Simulation summary

| compound | space group | case | theory | remark | ionization energy [eV] | measured |
|---|---|---|---|---|---|---|
| orthorhombic GeS | No. 62 | 2D form, 2 layers | rev-vdW-DF2 | - | 5.09 | GeS (orthorhombic layered, Pnma): ionisation energy = 5.74 eV (XPS) |
| orthorhombic Ga2BAs3 | No. 44 | (100) face, 7.6 Å film | DFT (r2SCAN) | - | 5.19 | - |
| SrF2 | - | slab model of the (111) surface, about 10 Å thick, with Cl for the outermost F | revPBE+D3(BJ) | - | 8.57 | - |
| rhombohedral SiGe | No. 166 | (11-20) face, 6.0 Å film, hydrogen-capped | DFT (PBE) | - | 4.76 | - |
| monoclinic SnPtS4 | No. 12 | 2D form, 2 layers | HSE06@PBE | - | 6.61 | - |
| WS2 | P63/mmc | sheet, 1 layer | rev-vdW-DF2 | - | 5.84 | WS2 (R3m): ionisation energy = 5.74 eV (film, 1 layer) |
| ZrS2 | Pca21 | (100) surface, 9.6 Å film | DFT (LDA) | - | 4.59 | ZrS2 (P-3m1): ionisation energy = 6.9 eV (single crystal, (001) face, photoemission threshold) |
| tetragonal PbSnO2 | No. 99 | 2D form, 2 layers | HSE06@PBE | doubtful | 6.02 | - |
| ScAlN2 | P4/mmm | (110) surface, 6.4 Å film | DFT (PBE) | - | 3.64 | - |
| tetragonal LaNbO4 | - | (001) face, 5.9 Å film | DFT (LDA) | - | 7.13 | - |
| galena (PbS) | Fm-3m | (110) surface, 4.2 Å film | hybrid DFT (HSE06) | - | 5.32 | PbS (Fm-3m): ionisation energy = 5 eV (photoemission threshold) |
| monoclinic WMoS4 | No. 6 | 2D form, 4 layers | DFT (PBE) | doubtful | 5.24 | - |